DFT results

Crystal; Space group; System; Method; Remark; Result; measured
tetragonal Zr4TiIn; P4/mmm; -; r²SCAN; without LO-TO splitting; highest zone-center phonon frequency 220 cm-1; -
cubic PbTiF6; Fm-3m; ε_[001] = +3%, uniaxial; HSE06+BSE; -; "binding energy of the lowest direct exciton 2.421 eV; refractive index at 589 nm with excitons 1.693"; -
hexagonal YCd2; P6/mmm; -; HSE06; -; "density of states within about 0.2 eV of the Fermi level 0.556 states/eV per atom; mean Fermi velocity 6.391 10⁵ m/s"; -
tetragonal WMoGa; I4mm; constrained to the TaMoGa lattice; PBEsol; -; "density of states within about 0.2 eV of the Fermi level 0.845 states/eV per atom; mean Fermi velocity 3.475 10⁵ m/s; Drude plasma energy (mean over directions) 5.018 eV; Drude plasma energy (in the basal plane) 4.527 eV; Drude plasma energy (along c) 5.877 eV; resistivity times mean free path, ρλ (mean over directions) 9.334 10⁻¹⁶ Ω m²"; -
tetragonal Li2TlNO4; I-42m; -; LDA; -; "mean electronic relative permittivity 4.149; long-wavelength refractive index (mean over directions) 2.037; birefringence (extraordinary less ordinary index) 0.004"; -
orthorhombic Fe9Zn2Cd; Cmmm; -; PBEsol; doubtful; formation energy 0.13 eV/atom; -
tetragonal MgAl3; I4/mmm; constrained to the VAl3 lattice; LDA; -; "density of states within about 0.2 eV of the Fermi level 0.343 states/eV per atom; mean Fermi velocity 12.74 10⁵ m/s"; -
FeRuSi2; P4/mmm; -; WC; doubtful: it includes the strain energy of another functional's geometry; energy of mixing from FeSi and RuSi in the Pm-3m structure 68.09 meV/atom; -
monoclinic Au4AgIn; C2/m; -; MACE-MPA-0 (machine-learned potential); without LO-TO splitting; highest zone-center phonon frequency 136 cm-1; -
BaMgAu2V2O8; P-3; -; HSE06; -; volume 13.9 Å³/atom; -
rhombohedral ScIn2AlN4; R-3m; +1.2% equibiaxial strain in (0001); PBEsol; -; "energy relative to the unstrained cell 4.282 meV/atom; mean in-plane stress, positive in tension 5.329 GPa"; -
orthorhombic Pb2HgSnS4; Pmm2; -; SevenNet-l3i5 (machine-learned potential); -; volume 25.2 Å³/atom; -
monoclinic Rb2AuCuTe2; C2/m; -; HSE06; -; lowest optical phonon at the zone centre (negative if imaginary) 15.30 cm⁻¹; -
rhombohedral YNi2In; R-3m; -; PBEsol; -; bulk modulus 78 GPa; -
orthorhombic Au2Zn; Cmc21; -; r2SCAN+SOC; -; density of states within about 0.2 eV of the Fermi level 0.270 states/eV per atom; -
tetragonal LaPtGa3; I4mm; -; AM05; -; volume 19.6 Å³/atom; -
trigonal LaSnSbS6; P312; -; MACE-MPA-0 (machine-learned potential); -; "shear modulus (Hill average) 13.41 GPa; Young's modulus (Hill average) 37.18 GPa; elastic constant C11 80.24 GPa; elastic constant C12 50.89 GPa; elastic constant C13 38.61 GPa; elastic constant C33 75.07 GPa"; -
CsO4Br; I41/amd; -; HSE06+BSE; -; "binding energy of the lowest direct exciton 3.526 eV; energy of the lowest bright exciton 4.221 eV"; -
cubic PtAg3; Pm-3m; pressurized to 2 GPa; PBEsol; -; mean Fermi velocity 8.136 10⁵ m/s; -
monoclinic YSc2AlN4; Pm; -; rMS-RPBEl; -; volume 13.9 Å³/atom; -
Ti2Ni2GeSi; R3m; -; LDA; -; formation energy -0.81 eV/atom; -
tetragonal PtCu4; I4/m; -; PBEsol; -; volume 12.2 Å³/atom; -
rhombohedral Mo4Se3; R-3m; constrained to the Bi4Se3 lattice; r²SCAN; -; net magnetic moment 0.86 μB/atom; -
rhombohedral CdSiF6; R-3; (10-10)-plane biaxial strain: +2%, cell clamped out of plane; DD-PBE0; -; calculated smallest direct gap 11.58 eV; -
tetragonal Ir5Al4Ge; P4/mmm; ε = +2% along [110], all other strain components zero; r²SCAN; doubtful; density of states within about 0.2 eV of the Fermi level 0.309 states/eV per atom; -
tetragonal CuGa2AsS2; I-4m2; ε_[100] = -2%, uniaxial; PET-MAD-S 1.6+D3(BJ) (machine-learned potential); -; lowest optical phonon at the zone centre (negative if imaginary) 71.76 cm⁻¹; -
tetragonal Cd2AsI; I-42d; -; HSE06; -; calculated smallest direct gap 1.465 eV; -
δ-AuSn; P63/mmc; -; SevenNet-l3i5 (machine-learned potential); -; volume 23.9 Å³/atom; volume = 22.35 Å³/atom (diffraction)
In5P3As2; I-4m2; -; PBEsol; without LO-TO splitting; highest zone-center phonon frequency 317 cm-1; -
orthorhombic Pd6In3Ti2Ga; Cmmm; -; r2SCAN+SOC; -; density of states within about 0.4 eV of the Fermi level 0.460 states/eV per atom; -
BaSrCl4; P4/mmm; 1 + 1 superlattice; PBEsol; -; formation energy -2.59 eV/atom; -
trigonal SnSi11; P3m1; -; r²SCAN; -; lowest optical phonon at the zone centre (negative if imaginary) 53.05 cm⁻¹; -